According to r2SCAN, GaTaO4 [Pnc2] has a κ_lat along the a axis at 300 K from the phonon Boltzmann equation in r2SCAN of 7.45 W/(m·K), a lattice thermal conductivity along the b axis at 300 K (BTE, r2SCAN) of 7.58 W/(m·K), a c-axis lattice thermal conductivity at 300 K from the Boltzmann transport equation with r2SCAN of 5.04 W/(m·K), a cutoff MFP giving half of the total lattice thermal conductivity at 300 K by the BTE with the r2SCAN meta-GGA of 39.9 nm, an average lattice thermal conductivity κL at 300 K without isotope scattering (Boltzmann transport equation, r2SCAN) of 6.71 W/(m·K) and a 4ph scattering rate Γ_4ph normalised by the total rate for heat-carrying modes at 300 K (BTE with r2SCAN force constants) of 4.8 %.
At the HSE06 level, Sr2RhHfO6 [P21/c] shows a calculated smallest valence-to-conduction band separation at the same k-point of 1.49 eV.
According to r2SCAN, CsCl-type RhZn has an enthalpy of formation of -0.43 eV per atom.
According to G0W0@r2SCAN (with r2SCAN's spin-orbit coupling added), ordered Mg0.25Zn0.75Te [I-42m] has a calculated spin-orbit-corrected G0W0 minimum direct gap of 2.57 eV and a calculated Eg,dir − Eg (G0W0+SOC) of 0.00 eV.
At the HSE06, on the structure from r2SCAN level, Ba2AlSn2F11 [P32] shows a high-frequency dielectric constant (HSE06) of 2.55.
According to r2SCAN, alpha-Ta5Si3 [I4/mcm] has an incompressibility of 225 GPa.
At the evGW0 from r2SCAN level, MgTe [F-43m] shows a minimum direct band gap (evGW0) of 4.28 eV. In experiments on it, the band gap is 3.5 eV (quoted in the Experimental column of Table 1).
At the r2SCAN with independent particles and HSE06's gap, at long wavelengths level, 2H-MoTe2 [P63/mmc] shows an independent-particle birefringence Δn in the long-wavelength limit of 0.710 and a long-wavelength refractive index (IPA) of 3.92. When MoTe2 (P63/mmc) is measured, the size of the birefringence is 1.54 (roughly, negative, for light of 1,550 nm, by spectroscopic ellipsometry, on exfoliated multilayer flakes) and the refractive index is 4.84 (2H, at 1550 nm, in the basal plane, spectroscopic ellipsometry).
At the anisotropic Eliashberg theory in r2SCAN level, CaRu6P4 [P-6m2] shows a superconducting transition temperature from anisotropic Eliashberg theory in r2SCAN, including any correction for spin-orbit coupling of 0.0 K.
According to r2SCAN, CaLaMgTaO6 [Pc] has a rigidity modulus of 84 GPa and an E-modulus of 213 GPa.
According to r2SCAN, Ni2V2O7 [P21/c] has a mass per unit volume of 4.48 g/cm3, a formation energy with respect to competing phases of -6 meV/atom and an atomisation energy per atom of 5.59 eV per atom.
According to r2SCAN, Ba4Hf3TiO12 [P4/mmm] has a volume of 14.1 Å³/atom.
According to Boltzmann equation in r2SCAN+rVV10, Bi2TeS2 [R3m] has a fraction of the phonon thermal conductivity carried by interband tunneling at 300 K (r2SCAN BTE) of 10.13 %, a ratio of maximum to minimum directional lattice thermal conductivity at 300 K from the Boltzmann transport equation with the r2SCAN functional of 2.56, a κ_lat along the lowest-conductivity axis (T = 300 K, BTE, r²SCAN) of 0.83 W/(m·K), an average relative linewidth ⟨Γ/ω⟩ at 300 K from the r2SCAN phonon Boltzmann equation of 4.61 % and a Tr(κL)/3 at 300 K from DFT (r2SCAN) and the Boltzmann transport equation of 1.69 W/(m·K).
According to G0W0 with spin-orbit coupling, ZnAlSbTe [R3m] has a calculated band gap of 2.06 eV.
According to r2SCAN, Al2SbAs [I-42d] has a volume of 26.0 Å³/atom.
According to linear response in r2SCAN, MgRhIn4 [I4/mcm] has a λ of 0.63.